DFT results

DFT (LDA) predicts that RhGa2 (space group No. 123) (at the lattice parameters of CoGa2) has a density of states N(E) averaged over approximately EF ± 0.2 eV of 0.381 states/eV per atom and an average band velocity magnitude at EF of 8.295 10⁵ m/s. DFT (PBEsol) predicts that Co2Pt4AuNi (space group No. 99) has a density of states N(E) averaged over approximately EF ± 0.2 eV of 1.138 states/eV per atom, an electron spin polarization in an energy window around EF of -55.61 % and a largest on-site spin moment of 1.942 μB. r²SCAN+SOC gives BaMgZn2 (space group No. 160) (under uniaxial strain of +2% in the [0001] direction, other dimensions fixed) a density of states N(E) averaged over approximately EF ± 0.2 eV of 0.704 states/eV per atom, an average band velocity magnitude at EF of 4.205 10⁵ m/s, a total energy per atom referenced to zero strain of 1.753 meV atom⁻¹ and a stress along the uniaxial loading direction (positive for tension) of 0.953 GPa. SOGGA predicts that ordered Si2.5Ge1.5C (space group No. 160) (shear strain of +4.5% between the [11-20] and [1-100] directions) has a density of states N(E) averaged over approximately EF ± 0.2 eV of 0.150 states/eV per atom. DFT (PBEsol) gives Y2CrNiGe4 (space group No. 38) (remark: not the ground state) a density of states N(E) averaged over approximately EF ± 0.2 eV of 0.573 states/eV per atom, an electron spin polarization in an energy window around EF of -27.10 %, a GH of 25.64 GPa, an isotropic Young's modulus in the Voigt–Reuss–Hill (VRH) scheme of 70.67 GPa, a largest on-site spin moment of 2.588 μB and a Poisson's ratio (Voigt–Reuss–Hill average) of 0.378. vdW-DF2 predicts that Pd3Sn4 (space group R-3m) has a density of states N(E) averaged over approximately EF ± 0.2 eV of 0.483 states/eV per atom. TPSS predicts that Ta2ReS2Se4 (space group No. 156) has a density of states N(E) averaged over approximately EF ± 0.2 eV of 0.706 states/eV per atom. DFT (PBEsol) predicts that Ti2PdNi3Al2 (space group No. 156) ([1-100] axis strained uniaxially by -2%) has a density of states N(E) averaged over approximately EF ± 0.2 eV of 0.702 states/eV per atom, a total energy per atom referenced to zero strain of 3.602 meV atom⁻¹ and a stress along the uniaxial loading direction (positive for tension) of -4.071 GPa. DFT (r2SCAN) predicts that BaLi2Al (space group No. 63) has a density of states N(E) averaged over approximately EF ± 0.2 eV of 0.722 states/eV per atom. BEEF-vdW predicts that TiMoTaSe6 (space group No. 156) has a density of states N(E) averaged over approximately EF ± 0.2 eV of 0.516 states/eV per atom. DFT (PBEsol) predicts that Ni5CuAl4 (space group No. 123) has a density of states N(E) averaged over approximately EF ± 0.2 eV of 0.457 states/eV per atom. DFT (r2SCAN) predicts that AgAuCu3In (space group No. 156) has a density of states N(E) averaged over approximately EF ± 0.2 eV of 0.274 states/eV per atom. In the lab, Co4N (Pm-3m) shows an ordered moment of 1.75 μB (film, for Co, 17 K, polarised neutron reflectivity at 0.5 T). DFT (r2SCAN) gives γ′-Co4N (under biaxial strain of +1.5% in the (001) plane) a density of states N(E) averaged over approximately EF ± 0.2 eV of 0.977 states/eV per atom, an electron spin polarization in an energy window around EF of -80.09 %, a largest on-site spin moment of 2.096 μB, a total energy per atom referenced to zero strain of 6.088 meV atom⁻¹ and an average in-plane stress (tensile positive) of 6.428 GPa. N12-SX predicts that Y2Hg2In (space group No. 127) has a density of states N(E) averaged over approximately EF ± 0.2 eV of 0.446 states/eV per atom. DFT (LDA) gives W3Co2Al3 (space group No. 189) a density of states N(E) averaged over approximately EF ± 0.2 eV of 0.668 states/eV per atom. DFT (PBEsol) gives Ta2Co (space group No. 140) (under uniaxial strain of +1.6% in the [001] direction, other dimensions fixed) (remark: doubtful: the average over energy may be far from the value at the Fermi level itself, and can even change the other way) a density of states N(E) averaged over approximately EF ± 0.2 eV of 0.854 states/eV per atom. DFT (r2SCAN) predicts that Ti3Te4 (space group C2/m) has a density of states N(E) averaged over approximately EF ± 0.2 eV of 0.698 states/eV per atom. DFT (r2SCAN) predicts that K2BaIrO5 (space group No. 71) (pressurized to 8 GPa) has a density of states N(E) averaged over approximately EF ± 0.2 eV of 0.569 states/eV per atom. DFT (PBEsol) predicts that V3Co7 (space group C2/m) (-0.5% biaxial strain in the (100) plane) has a density of states N(E) averaged over approximately EF ± 0.2 eV of 0.963 states/eV per atom, a total energy per atom referenced to zero strain of 0.851 meV atom⁻¹ and an average in-plane stress (tensile positive) of -2.565 GPa. DFT (LDA) predicts that Ba2AuAg3Ge4 (space group No. 115) (pressurized to 6 GPa) has a density of states N(E) averaged over approximately EF ± 0.2 eV of 0.456 states/eV per atom. DFT (r2SCAN) predicts that VS2 (space group No. 136) (shear strain of +3.38% between the [001] and [110] directions) has a density of states N(E) averaged over approximately EF ± 0.2 eV of 0.828 states/eV per atom, a total energy per atom referenced to zero strain of 4.501 meV atom⁻¹ and a tangential stress of 2.494 GPa. DFT (LDA) predicts that Ir5Pd (space group No. 123) has a density of states N(E) averaged over approximately EF ± 0.2 eV of 1.038 states/eV per atom. DFT (r2SCAN) predicts that Ti3ZrO (space group No. 221) has a density of states N(E) averaged over approximately EF ± 0.2 eV of 0.701 states/eV per atom, a GH of 72.38 GPa, an isotropic Young's modulus in the Voigt–Reuss–Hill (VRH) scheme of 186.2 GPa, a C11 of 208.8 GPa, a C12 of 113.4 GPa and a C44 of 95.75 GPa. DFT (LDA) predicts that Zr2PdSi2 (space group No. 71) (pressurized to 4.5 GPa) has a density of states N(E) averaged over approximately EF ± 0.2 eV of 0.628 states/eV per atom. DFT (PBEsol) predicts that ZnWN2 (space group No. 186) (pressurized to 5 GPa) has a density of states N(E) averaged over approximately EF ± 0.2 eV of 0.036 states/eV per atom. DFT (PBEsol) gives Fe5Ga2Sn (space group No. 139) a density of states N(E) averaged over approximately EF ± 0.2 eV of 1.006 states/eV per atom, an electron spin polarization in an energy window around EF of -46.58 % and a largest on-site spin moment of 2.595 μB. DFT (PBEsol) gives AlTa2Nb4 (space group No. 12) a density of states N(E) averaged over approximately EF ± 0.2 eV of 1.034 states/eV per atom. DFT (r2SCAN) predicts that Al3PAs2 (space group No. 164) (remark: doubtful) has a density of states N(E) averaged over approximately EF ± 0.2 eV of 0.318 states/eV per atom. DFT (PBEsol) predicts that NbB4 (space group No. 71) has a density of states N(E) averaged over approximately EF ± 0.2 eV of 0.284 states/eV per atom, a GH of 203.1 GPa, an isotropic Young's modulus in the Voigt–Reuss–Hill (VRH) scheme of 481.6 GPa, a Poisson's ratio (Voigt–Reuss–Hill average) of 0.185, a speed of sound (longitudinal, polycrystalline) of 10.21 km s⁻¹ and a transverse wave speed cT in a polycrystalline solid of 6.346 km s⁻¹. rev-vdW-DF2 gives VSnS2Se2 (space group No. 6) a density of states N(E) averaged over approximately EF ± 0.2 eV of 0.456 states/eV per atom, an electron spin polarization in an energy window around EF of 37.97 % and a largest on-site spin moment of 0.683 μB. BLYP predicts that VMoPt8 (space group No. 83) has a density of states N(E) averaged over approximately EF ± 0.2 eV of 1.096 states/eV per atom. DFT (r2SCAN) predicts that Hf2B3C (space group No. 44) ([010] axis strained uniaxially by -1%) has a density of states N(E) averaged over approximately EF ± 0.2 eV of 0.275 states/eV per atom, a total energy per atom referenced to zero strain of 0.936 meV atom⁻¹ and a stress along the uniaxial loading direction (positive for tension) of -2.942 GPa.